DFT results

PET-OMat-S (machine-learned potential) run on monoclinic Zr2ZnSi2 (C2/c, No. 15) finished: softest optical mode frequency at q = 0 (negative if unstable) = 106.3 cm⁻¹
MACE-MPA-0 (machine-learned potential) run on tetragonal KAlSiO4 (I-4, No. 82), biaxially strained by +2.4% in the (110) plane finished: mean atomic volume = 16.5 Å3/atom; vs experimental value: unstrained KAlSiO4 (P63): volume 14.32 Å³/atom (diffraction)